Calculated properties

## the gas-phase ligand exchange ReCl5 + SiH2I2 → ReCl4I + SiH2ClI
CCSD(T)//ωB97X-D3(BJ) results
remark: not checked against measurements; strong spin-orbit coupling is left out
ΔH_rxn at 298 K: -35.3 kJ/mol

## the reaction MoBr4* + Si* → MoBr3* + SiBr* on Mo(110) precovered with 10.7 Si per nm², 1.12 nm² cell
RPBE//rev-vdW-DF2 results
remark: an adsorbed state may be short-lived
E_TS − E_IS, with the reactants adsorbed separately as the initial state: 0.43 eV

## H-terminated AlN(0001)-(2×2) with N adatoms, reaction H(g) + H* → H2(g) (abstraction by a radical) at a surface N adatom, 1.00 nm² cell
RPBE//r2SCAN+rVV10 results
remark: not checked against measurements
precursor-state adsorption energy before reaction (negative = bound): 0.03 eV
reaction energy ΔE, separated reactants → separated products: 0.33 eV
energy of the adsorbed products relative to the separated reactants, before desorption: 0.34 eV
ΔE_des of the gaseous product: 0.00 eV

## Mo3Si in Pm-3n, randomly placed interstitial O atoms, 6.2 per 100 lattice sites
PBEsol results
remark: the interstitials may not be on their most stable site; not fully relaxed
mass per unit volume: 8.95 g/cm3
volume change relative to the perfect crystal with the same number of lattice sites (uncertainty at least 0.5 percentage points): 4.0 %

## bare monoclinic ZrO2(-111), O atom (in C12H10Co2O6; bonded to C, and to Zr of the surface; O-C 1.24 Å, O-surface Zr 2.22 Å) of reacted dicobalt hexacarbonyl tert-butylacetylene (rearranged), coverage 0.75 per nm²
PBEsol ΔSCF on r2SCAN+rVV10 geometries results
remark: its lab check passed, but had no case like this; other products may be lower
binding energy E_b of the oxygen 1s level with respect to the vacuum level of the surface without adsorbates (calibrated to one measured line): 537.00 eV
O 1s binding energy shift relative to the substrate peak: 1.66 eV

## single Ag adatom on monolayer h-BN under 3% of biaxial tension
HSE06+D3(BJ)//r2SCAN+rVV10 results
remark: the same calculation in r2SCAN+rVV10 missed its lab check on metal adatoms
adsorption energy relative to the free atom (negative = bound): -0.216 eV

## amorphous InZnO_x (In/Zn = 1/3), In atom (bonded to 5 O; 3.84 Å from the defect) at an O vacancy holding one H (charge -1; as H on metal; the missing O was bonded to 2 In and 2 Zn; nearest metals Zn at 1.9 Å, In at 1.9 Å, Zn at 2.1 Å, In at 2.4 Å and Zn at 2.7 Å)
LAK on r2SCAN geometries results
remark: such values missed their lab check, which had only other elements; a learned potential made the glass; it may ionize in a larger cell; metals trap two of the electrons, and in HSE06 such forms are almost never as stable as charge +1
¹¹⁵In quadrupolar coupling constant C_Q: 202 MHz

## bare anatase TiO2(101), reaction AlMe3 → AlMe2* + Me* (dissociative adsorption), 1.16 nm² cell
HSE06-D3(BJ)//r2SCAN+rVV10 results
computed thin-slab E_g including surface states prior to reaction: 4.04 eV
vacuum-aligned highest occupied eigenvalue of the initial slab: -8.58 eV
slab LUMO energy relative to vacuum before the reaction step: -4.54 eV
computed E_LUMO − E_HOMO of the thin slab in the TS configuration (surface states counted): 2.95 eV
computed gap between the highest occupied and lowest unoccupied levels of the thin slab bearing the adsorbed products (surface states included): 2.85 eV

## diamond cubic Si in Fd-3m, In–Pt complex (InSi–PtSi), in its lowest form at each charge
HSE06 results
P_min (q = +1, E_F at VBM), lowest principal value of the elastic dipole tensor P_ij (P > 0 for expansion): 4.7 eV
intermediate principal value of the elastic dipole tensor (positive = expansive) for charge state +1, Fermi level at the VBM: 7.1 eV
highest principal component of the elastic dipole tensor, P_max (charge state +1, Fermi level at the valence band maximum, positive for expansion of the host): 7.1 eV

## H* on Al-terminated Al3Ta(110) pre-covered with 17.2 Al nm⁻², 1.4 nm² cell
r2SCAN+rVV10//rev-vdW-DF2 results
remark: the same calculation in rev-vdW-DF2 missed its lab check on clean surfaces
formation energy referenced to gas-phase H2: -0.08 eV
ΔΔE_ads vs. clean surface (positive = weaker binding): -0.13 eV

## Nb in Im-3m
RPBE results
average volume per atom: 18.4 Å³/atom
experiment: volume = 17.98 Å³/atom (diffraction)

## t-phase (P42/nmc) Hf0.5Zr0.5O2 with an uncompensated O-vacancy concentration of 3.12% of O sites, clamped to the polar phase's (111) plane at +2% biaxial strain, in its own lowest orientation, one quasi-random Hf16Zr16O62 cell
r2SCAN results
remark: not checked against measurements; the tetragonal cell is distorted, and is tetragonal only on average
shortest axis of the pseudocubic unit cell: 5.097 Å

## sinoite (Si2N2O), Al–F complex (AlSi–FO), charge -1, spin 1/2, about C1 symmetry, nucleus: N with 2 Si at 1.69 to 1.70 Å and 1 Al at 1.87 Å, 3.72 Å from the atom with the most spin
HSE06 results
remark: this charge is never the stable one
l = 1 component of the spin population in the atom's PAW sphere: 0.018 electrons

## Ru at the Σ5 CSL twist boundary on the (001) plane of fcc Ir, substituting for Ir, 1.35 solute atoms per nm²
PBEsol with spin–orbit coupling + Landauer transport results
remark: the same calculation in r2SCAN missed its lab check on pure metals' clean boundaries; may not be converged
segregation-induced change in GB specific resistance: 0.010 fΩ m²
areal resistance: 0.622 fΩ m²
mean probability of electron backscattering at the interface: 54.5 %
Landauer conductance divided by cross-sectional area: 0.8755 ×10¹⁵ S/m²

## monoclinic HfO2 in P2_1/c, Sc–Sn complex (ScHf–SnHf), charge -1, atom: O with 1 Sn at 2.08 Å, 2 Hf at 2.16 to 2.21 Å and 1 Sc at 2.33 Å, 2.1 Å from the defect
PBEsol ΔSCF on r2SCAN geometries results
remark: such values missed their lab check
O 1s binding energy shift with respect to the corresponding site in the pristine bulk: -0.25 eV
ΔE_B(O 1s) relative to the perfect-crystal O site average: -0.02 eV

## bare Cu(111), O atom (bonded to C; one of 3 alike) of intact adsorbed tricarbonyl(1,3-cyclohexadiene)ruthenium, coverage 1.14 per nm²
r2SCAN ΔSCF on r2SCAN+rVV10 geometries results
remark: its lab check passed, but had no case like this; partly dissociated, with a bond stretched by over 18%; at best metastable, as a reacted form is lower
BE(O 1s) relative to the Fermi edge with single-line experimental calibration: 531.93 eV